Calculated properties

We ran PBEsol-1/2 on O 2p on Au3Ta7O19 in P63/m (shells: O 2p) and found that its PBEsol-1/2 lowest direct bandgap relative to the fundamental bandgap (O 2p corrected) is 0.19 eV.
We ran r2SCAN, for the best-conducting or the mean polarisation on Al1 Mg1 Y3 in No. 102 (wavelength: 555, thickness: 200) (remark: above a zero of ε1 at 0.35 eV that is too damped to count) and found that its lowest plasmon resonance energy (max-conductivity or avg. polarization) is 12.36 eV.
When Sm2Fe5Co12C in C2/m is calculated with r2SCAN+DMFT at 600 K with a fixed double counting, the sensitivity of the electrical resistivity to a factor-of-ten decrease in the assumed scattering rate is 7 %, the thermoelectric power factor S²σ of the paramagnetic phase at 600 K from DMFT is 0.0 μW/(cm K²) and the paramagnetic-state electron thermal conductivity at 600 K from dynamical mean-field theory is 15.2 W/m·K.
We ran r2SCAN on oP10-FeB4 and found that its cell volume per atom is 7 Å^3/atom. Experiment gives FeB4 (Pnnm) a volume of 7.28 Å³/atom (diffraction).
When Se6 Si1 Sn2 in No. 15 is calculated with HSE06, the calculated VBM–CBM gap is 2.0 eV.
We ran r2SCAN+U on LiCrPO4 in P21/m and found that its enthalpy of formation is -2.4 eV per atom.
We ran r2SCAN on Ag1 Mg1 Zr2 in No. 99 and found that its enthalpy of formation is -0.1 eV per atom.
When L10 AgSbTe2 is calculated with r2SCAN+rVV10, the calculated density is 7.23 g/cm³, the E_compound − E_competing phases is 70 meV/atom, the cohesive energy per atom is 2.76 eV per atom and the density of states at the Fermi level is 0.35 per eV per atom. When AgSbTe2 (Fm-3m) is measured, the density is 7.12 g/cm³ (composition possibly Ag19Sb29Te52).
We ran r2SCAN on 1H-CaAlSi in No. 187 and found that its 300 K resistivity of 8-nm-wide square nanowires from r2SCAN, corrected for spin-orbit interaction where applicable is 50.7 μΩ cm, its Drude relaxation time at 300 K (r2SCAN, with any spin-orbit correction) is 5.6 fs, its phonon-limited resistivity at 77 K from the Ziman formula (r2SCAN, including any spin-orbit correction) is 9.16 μΩ cm, its ħω_p (r2SCAN, incl. any SOC correction) is 4.34 eV, its temperature coefficient of the phonon-limited resistivity at 300 K (r2SCAN, with any spin-orbit correction) is 0.352 % per K and its resistivity anisotropy ρ_max/ρ_min is 3.14.
We ran r2SCAN+rVV10 on the (0 1 1) Bi1 Ca1 O3 surface in No. 14 and found that its surface formation energy is 0.9 J/m2.
When Pm4HgS2 in P63/mmc is calculated with r2SCAN+rVV10 (remark: 4f moments left out; the magnetic order is undecided), the magnetic moment is 0.2 Bohr magnetons per atom.
We ran r2SCAN on Ti5CuGa3 in P63/mcm and found that its majority-minus-minority spin polarisation of the current is 0.00 %, its smallest unscreened plasma frequency for any polarisation direction is 1.51 eV, its highest Drude plasma frequency along any direction is 3.14 eV, its ρλ figure of merit is 22.7 10⁻¹⁶ Ω m², its best-axis ρλ product is 12.1 10⁻¹⁶ Ω m² and its resistivity times electron mean free path along the axis where the product is largest is 40.8 10⁻¹⁶ Ω m².
We ran HSE06 on Bi1 O6 Sb1 W1 in No. 5 and found that its calculated VBM–CBM gap is 3.4 eV.
We ran r2SCAN+U, with HSE06's ε∞ on inverse trirutile Cr2WO6 in P42/mnm and found that its total (electronic + ionic) dielectric constant is 18.
When Co1 Ga1 Mn1 V1 in No. 216 (no spin) is calculated with r2SCAN, the calculated density is 8.44 g/cm³ and the cohesive energy per atom is 4.05 eV per atom.
We ran r2SCAN+rVV10 on Na1 O8 V3 in No. 11 and found that its phonon thermal conductivity κph in the direction where it is highest, from the Boltzmann equation with r2SCAN at 300 K is 6.24 W/m·K.
When Ca2 Cu17 in No. 166 is calculated with r2SCAN, the cell volume per atom is 14 Å^3/atom.
We ran r2SCANh on Ir1 O12 Y6 in No. 148 and found that its maximum on-site magnetic moment is 1.27 μB, its magnetization is 0.00 T and its energy of the lowest non-ferromagnetic order relative to the ferromagnetic state is -2 meV per magnetic atom.
We ran r2SCAN on the (10-13) Al1 Fe3 Sc2 surface in No. 194 and found that its surface formation energy is 1.9 J/m2.
When Ba1 O5 Sn2 in No. 55 is calculated with r2SCAN, the cell volume per atom is 15 Å^3/atom.
When Be1 Cd1 P4 Si2 in No. 82 is calculated with r2SCANh, the cell volume per atom is 19 Å^3/atom.
When O9 V4 Zn2 in No. 15 is calculated with r2SCAN+U (remark: the magnetic order is undecided), the magnetic moment is 0.0 Bohr magnetons per atom.
We ran Meep, on r2SCAN+rVV10 with the gap of HSE06 on Ac1 O4 V1 in No. 14 and found that its polarization extinction ratio (PER) of the wire grid at 193 nm is 24.5 dB and its wire-grid polarizer transmittance at 193 nm is 34 %.
We ran Boltzmann equation in r2SCAN, with Sc's mass set to 127.6 on Sc4GeTe4 in C2/m (temperature: 300, mass of: Sc, mass: 127.6) (remark: without scattering by electrons) and found that its r2SCAN Boltzmann-transport lattice thermal conductivity κ_lat at 300 K, averaged over x, y and z, with the mass of one element artificially changed is 3.64 W/m·K, its largest principal value of the r2SCAN BTE lattice thermal conductivity tensor at 300 K with the mass of one element artificially altered is 4.97 W/m·K, its r2SCAN BTE phonon thermal conductivity κph in the direction of poorest heat conduction at 300 K, with one element assigned a different mass is 2.90 W/m·K, its κL,max/κL,min at 300 K (r²SCAN, BTE, mass of one element modified) is 1.71, its κ_lat (avg., isotopically pure, 300 K, r2SCAN-BTE, mass of one element modified) is 3.70 W/m·K and its lattice thermal conductivity along the a axis at 300 K from the Boltzmann transport equation in r2SCAN with the atomic mass of one element changed is 2.92 W/m·K.